| Compound | Space group | System | Functional | Result | observed |
|---|---|---|---|---|---|
| chromite (FeCr2O4) | - | -2% axial strain in the [110] direction | GGA-PBEsol | volume per atom 10 Å^3/atom | unstrained FeCr2O4 (Fd-3m): volume = 10.50 Å³/atom (diffraction) |
| Ga3NO3 | P63/m | +1% biaxial strain in the (0001) plane, other dimensions held | GFN1-xTB (tight binding) | E_strained − E_unstrained 1.981 meV/atom; mean in-plane stress (negative in compression) 2.198 GPa | - |
| AgAlSSe | R3m, #160 | under biaxial strain of -1.5% in the (0001) plane | PET-OMAD-S+D3(BJ) (machine-learned potential) | min. optical phonon freq. at Γ (imag. as negative) 38.49 cm-1 | - |
| α-quartz SiO2 | P3_121, #152 | - | BKS (force field) | volume per atom 13 Å^3/atom | volume = 12.55 Å³/atom (diffraction) |
| rock-salt AgCl | Fm-3m | started as rocksalt | GGA-PBE | E_form -0.5 eV per atom | formation enthalpy = -127 kJ/mol, or -0.6581 eV/atom (cubic, 298 K) |
| MnCoGe | P63/mmc | - | GGA-PBEsol | volume per atom 12 Å^3/atom | - |
| B2NP | R3m, #160 | under biaxial strain of -1% in the (0001) plane | DFT-LDA | min. optical phonon freq. at Γ (imag. as negative) 291.5 cm-1 | - |
| Ni3Fe | I4/mmm, #139 | - | GGA-PBEsol | total magnetic moment per atom 1.1 μB/atom | Ni3Fe (Cu3Au type, Pm-3m): saturation moment per atom = 1.2 μB (ordered, approximate) |
| In4PAs3 | R3m, #160 | - | GFN1-xTB (tight binding) | volume per atom 28 Å^3/atom | - |
| BaSrZr2O6 | Pmm2, #25 | - | SevenNet-l3i5 (machine-learned potential) | min. optical phonon freq. at Γ (imag. as negative) 51.99 cm-1 | - |
| Ag2CrO4 | Cmcm, #63 | - | r²SCAN | hole effective mass (harmonic mean over directions) 1.176 m_0 | - |
| hexagonal diamond Si | P6_3/mmc, #194 | under biaxial strain of +1% in the (10-10) plane | PET-OMAD-S (machine-learned potential) | min. optical phonon freq. at Γ (imag. as negative) 89.10 cm-1 | - |